Simulation summary

Compound; Space group; Case; Functional; Volume [Å³ per atom]; measured
monoclinic PdPtGeSi; Pm, monoclinic; -; DFT (r2SCAN); 15.6; -
Sn2SiGeO8; Pmmm; +0.5% uniaxial strain along [100]; PET-MAD-S 1.6+D3(BJ) (machine-learned potential); 10.4; -
CaF2-type NiSi2; -; -; DFT-PBEsol; 13.1; volume = 13.17 Å³/atom (diffraction)
orthorhombic Bi2Co2Ga2O9; Pbam, orthorhombic; -; PBE+U; 12.7; -
hexagonal Y2InGaO6; P-6m2, hexagonal; uniaxial [11-20] strain of +2%; DFT (r2SCAN); 13.4; -
hcp Fe; -; -; SevenNet-l3i5 (machine-learned potential); 10.3; Fe (Im-3m): volume = 11.78 Å³/atom (diffraction)
hcp Y; -; -; DFT-PBEsol; 31.3; volume = 33.01 Å³/atom (diffraction)
WCoNiSi6; P3m1; -; DFT-PBEsol; 13.7; -
TaVS5; I4mm; -; DFT-PBEsol; 30.9; -
chalcopyrite MgSiN2; I-42d; -3.6% biaxial strain in the (001) plane; CHGNet 0.3.0 (machine-learned potential); 10.5; -
tetragonal HfSnSe4; P4/mmm, tetragonal; -; DFT-PBE; 25.2; -
MgZnPI; P3m1; +1.6% biaxial strain in the (0001) plane; DFT-PBE; 30.1; -